{"formula": "trigonal C2SiTaTi2", "sg": "No. 164", "xc": "r2SCAN+SOC", "D(E) averaged from about 0.4 eV below to about 0.4 eV above EF [states/eV per atom]": 0.264}
{"formula": "monoclinic MgSc6HfN8 (magnesium scandium hafnium nitride)", "sg": "No. 12", "case": "neutral Va_N center (next to 2 Hf and 4 Sc), 48-site supercell, all Δμ = 0 relative to the elemental phases", "xc": "r2SCAN+D3(BJ)-ATM", "formation energy [eV]": 4.25}
{"formula": "trigonal CMoNTi", "sg": "No. 143", "case": "neutral Va_C center, 36-atom host supercell", "xc": "r2SCAN+SOC", "D(E) averaged from about 0.4 eV below to about 0.4 eV above EF [states/eV per atom]": 0.377}
{"formula": "Sc7CBr12", "sg": "R3", "xc": "DFT-r2SCAN", "remark": "doubtful: a missing or small moment may come from starting with too little spin, or none", "D(E) averaged from about 0.4 eV below to about 0.4 eV above EF [states/eV per atom]": 0.388}
{"formula": "tetragonal AuCu2Zn intermetallic", "sg": "No. 123", "xc": "LDA (VWN)", "D(E) averaged from about 0.4 eV below to about 0.4 eV above EF [states/eV per atom]": 0.307}
{"formula": "hexagonal Hf5In3 intermetallic", "sg": "No. 193", "case": "neutral Hf_i center, 32-atom host supercell", "xc": "DFT-r2SCAN", "D(E) averaged from about 0.4 eV below to about 0.4 eV above EF [states/eV per atom]": 0.828}
{"formula": "orthorhombic FeO4S (100)", "sg": "No. 31", "case": "11.9 Å slab", "xc": "HISS", "remark": "not the ground state", "electron affinity [eV]": 2.47}
{"formula": "rhombohedral CdPbSeTe", "sg": "No. 160", "case": "S_Te center, on 1 of 7 sublattice sites", "xc": "DFT-r2SCAN", "substitution energy E_sub [eV]": -0.22}
{"formula": "tetragonal Rb3NiO2 (rubidium nickel oxide)", "sg": "No. 92", "case": "neutral Va_Rb center (12-fold site), 24-atom host supercell", "xc": "DFT-PBEsol", "D(E) averaged from about 0.4 eV below to about 0.4 eV above EF [states/eV per atom]": 0.484, "spin polarization ratio near the Fermi energy [%]": -99.56, "total spin magnetic moment of the cell [Bohr magnetons]": 5, "maximum atom-resolved spin moment [Bohr magnetons]": 0.931}
{"formula": "monoclinic HfPtSe3Te", "sg": "No. 8", "case": "sheet, 1 ML", "xc": "HSE06+D3(BJ)", "remark": "doubtful", "ionisation energy [eV]": 4.84}
{"formula": "monoclinic TaMo3Se8 (tantalum molybdenum selenide)", "sg": "No. 6", "case": "Fe_Mo center (site 3 of 3), on 1 of 6 sublattice sites", "xc": "r2SCAN+rVV10", "substitution energy E_sub [eV]": 1.93}
{"formula": "rosiaite (O6PbSb2)", "measured": "volume = 14.49 Å³/atom (diffraction)", "xc": "DFT-PBEsol", "cell volume per atom [A^3/atom]": 14.7}
{"formula": "rhombohedral Hf2ZrTiN4 (hafnium zirconium titanium nitride)", "sg": "No. 166", "case": "(11-20)-oriented surface, 7.9 Å slab", "xc": "DFT-PBEsol", "D(E) averaged from about 0.2 eV below to about 0.2 eV above EF [states/eV per atom]": 0.558}
{"formula": "CsLiMgS2", "sg": "I-4m2", "case": "(100) surface, 8.3 Å film", "xc": "DFT-HSE06", "computed band gap [eV]": 3.91}
{"formula": "CaLu2O4", "sg": "Cmcm", "xc": "MACE-MPA-0 (machine-learned potential)", "VRH shear modulus G [GPa]": 60.10, "Young's modulus E in the Hill approximation [GPa]": 156.5, "VRH Poisson's ratio": 0.302, "longitudinal sound velocity vl (polycrystalline) [km/s]": 5.134, "polycrystalline transverse sound velocity [km/s]": 2.735, "ΘD (elastic) [K]": 382.9}
{"formula": "tetragonal Fe5Al4Si (iron aluminum silicide)", "sg": "No. 123", "case": "(110)-oriented surface, 6.0 Å slab", "xc": "vdW-DF2", "WF [eV]": 4.95}